Experiment gives Cs4SrSn3Se9 (R3) a volume of 34.71 Å³/atom (293 K, diffraction). Calculations on Cs$_{4}$SrSn$_{3}$Se$_{9}$ (cesium strontium tin selenide) (R3) with GGA-PBE yield a volume of 37.6 Å³/atom.
Calculations on Hf7Os4Ir5Sn4 (R3m) with GGA-PBE yield a volume of 18.6 Å³/atom.
With HSE, we obtain for BaCa$_{3}$Si$_{2}$O$_{8}$ (P-3) a calculated band gap of 6.61 eV.
With r²SCAN, we obtain for CeGdRu$_{6}$C$_{2}$ (cerium gadolinium ruthenium carbide) (Fm-3m) a net magnetic moment of 0.70 μB/atom.
With the Hubbard-I limit (on PBEsol, with multiplets scaled to measurement), we obtain for SmZn$_{2}$Ge$_{2}$ (samarium zinc germanide) (I4/mmm) a f ion's valence in the Hubbard-I limit of 3 and an energy to bring an electron from the filled bands into the f shell, in the Hubbard-I limit of 0.6 eV.
With r²SCAN, we obtain for PdH (palladium monohydride) (F-43m) a formation energy of -0.11 eV/atom.
Calculations on Cs$_{2}$ZnGeO$_{4}$ (I-4) with r2SCAN+U yield a density of 5.40 g/cm³.
With r²SCAN, we obtain for RbAlTe2O8 (P-1) a density of 4.64 g/cm³ and a cohesive energy of 4.18 eV/atom.